Computed values

CuP (space group Cmcm), using the RuP cell parameters
functional: GGA-PBEsol
remark: doubtful
electron-phonon coupling constant λ: 1.199

As3B3BiGa (space group P3m1)
functional: HSE06
bulk modulus: 102 GPa

rutile GeO2 (space group P42/mnm), +2% uniaxial strain along [110], other dimensions held
functional: GGA-PBEsol
remark: without LO-TO splitting
top optical phonon: 797 cm⁻¹
lab value: unstrained GeO2 (rutile-type, P42/mnm): highest zone-centre phonon 873 cm⁻¹ (300 K, micro-Raman spectroscopy)

Ag2Br6CdSn (space group R3)
functional: GW (G0W0 from r²SCAN)
calculated smallest direct gap: 3.682 eV

Mo4W5 (space group I4/mmm), at p = 5 GPa
functional: MACE-MPA-0 (machine-learned potential)
remark: without LO-TO splitting
top optical phonon: 255 cm⁻¹

AgSi (space group Immm)
functional: r²SCAN
volume: 17.9 Å³ per atom

SnMgSeTe (space group P63mc)
functional: SCAN
remark: doubtful: it includes the strain energy of another functional's geometry
energy of formation: -0.69 eV per atom

Ag2ZnPbS4 (space group I-4), -1.5% biaxial strain in the (001) plane
functional: r²SCAN
lattice constant a: 5.751 Å
lattice constant c: 11.39 Å
density: 5.438 g/cm³
mean distance to the nearest neighbour: 2.409 Å
shortest distance from Ag to its first shell of neighbours: 2.532 Å
longest distance from Ag to its first shell of neighbours: 2.533 Å

InP (indium phosphide), (110)-plane biaxial strain: +2%
functional: r²SCAN
lowest optical phonon at the zone centre (negative if imaginary): 280.4 cm⁻¹

GeSi7 (space group P3m1), -0.5% biaxial strain in the (10-10) plane
functional: OFR2
calculated band gap: 0.39 eV

Al2BaCaIn2Te8 (space group P422), biaxially strained by -3% in the (001) plane, cell otherwise fixed
functional: rev-vdW-DF2
calculated band gap: 0.61 eV

CuP3Si2 (space group Imm2)
functional: PBE0
calculated smallest direct gap: 1.010 eV